DFT results

According to r²SCAN, orthorhombic CsMoO2(AsO4) [Fddd] has an electronic part of the relative permittivity at the r²SCAN level of 3.28. At the DD-r²SCANH with spin-orbit coupling level, YAlSe3 [Pm] shows a calculated band gap E_g of 2.94 eV. According to r²SCAN, monoclinic LiCuO2 [C2/m] has an ε_inf of 6.63. According to r²SCAN, tetragonal LiMg3Ge [P4/nmm] has a photon-energy span of the hyperbolic band of 0.30 eV, a CIELAB chroma C*_ab of 1, a L* of 80, a red–green coordinate a* of -1, a b* component in CIE L*a*b* color space of 0.00 and a lowest of the three principal plasma energies of 1.05 eV. According to PBEsol, from the optical spectrum, orthorhombic CaMgAl [Imma] (wavelength: 300, thickness: 10) has a conduction-electron plasma energy of 5.21 eV. At the r²SCAN+rVV10 level, γ-CuI shows a volume per atom of 26.7 Å³ per atom. In the lab, it shows a volume of 27.74 Å³/atom (diffraction). According to r²SCAN+rVV10, La3H8 [Immm] has a total magnetic moment per atom of 0.00 μB per atom. According to GGA-PBEsol, hexagonal LiSrTl [P63/mmc] (wavelength: 300, thickness: 10) has a reflectivity difference ΔR between polarisations at λ = 300 nm of 12 points. According to Boltzmann equation in PET-MAD, on a structure that the potential relaxed and DFT didn't, orthorhombic RuP2S2 [Cmce] (temperature: 300) has a Tr(κ_L)/3 at 300 K (BTE, ML interatomic potential) of 21.42 W/mK, a BTE-calculated κ_latt in the direction of easiest heat flow at 300 K (ML interatomic potential) of 25.55 W/mK, a smallest eigenvalue of κ_lat (ML potential, phonon BTE, T = 300 K) of 15.92 W/mK, a ratio of maximum to minimum directional lattice thermal conductivity at 300 K from the Boltzmann transport equation with a machine learning interatomic potential of 1.60, an average lattice thermal conductivity without isotope scattering at 300 K from the Boltzmann transport equation with a machine-learned interatomic potential of 22.12 W/mK and a MLIP-BTE average phonon linewidth normalized by frequency at 300 K of 0.6 %. At the r²SCAN+rVV10 level, BaBiSb2 [P4/mmm] shows a crystal density of 7.79 g/cm³, an E_compound − E_competing phases of 151 meV atom⁻¹, a cohesion energy of 3.12 eV per atom and a DOS(E_F) of 0.51 per eV per atom. At the vdW-DF-cx level, Nb2Sb3S4Cl [P-6m2] shows a crystal density of 5.53 g/cm³, an E_compound − E_competing phases of 53 meV atom⁻¹ and a DOS(E_F) of 0.21 per eV per atom. At the r²SCAN+rVV10 level, monoclinic La4B2N5 [C2/m] shows an ω_p,max of 2.80 eV and a plasma frequency anisotropy ω_p,max/ω_p,mid of 1.6. According to PET-OMAD, harmonic (on a structure that the potential relaxed and DFT didn't), cubic Cs6Te2F [Fm-3m] (element: Cs) has a minimum optical mode frequency at Γ from a machine-learning force field (MLFF, imaginary modes negative) of -17 cm⁻¹, a MLIP highest zone-center phonon frequency without the non-analytical correction of 120 cm⁻¹, a lowest vibrational wavenumber among modes that double the unit cell (machine-learned force field, negative when imaginary) of -42 cm⁻¹, a largest imaginary phonon frequency from a machine-learning potential (given as negative, 0 if none) of -42 cm⁻¹ and a highest phonon frequency from a machine-learned interatomic potential of 135 cm⁻¹. According to r²SCAN, CaSO4 [I222] has a crystal density of 2.69 g/cm³, an E_compound − E_competing phases of 18 meV atom⁻¹ and a cohesion energy of 5.11 eV per atom. Experimentally, CaSO4 (Cmcm) has a cohesive energy of 4.9883 eV per atom (298 K, standard enthalpy of atomisation). Experimentally, CaSO4 (anhydrite, Cmcm) has a density of 2.9 g/cm³ (specific gravity). According to r²SCAN, orthorhombic PrRe2B2 [Fddd] has a ΔH_f of -0.25 eV per atom. According to r²SCAN, hexagonal ScCo3B2 [P6/mmm] has a volume per atom of 10.1 Å³ per atom. In experiments on ScCo3B2 (P6/mmm), the volume is 10.23 Å³/atom (diffraction).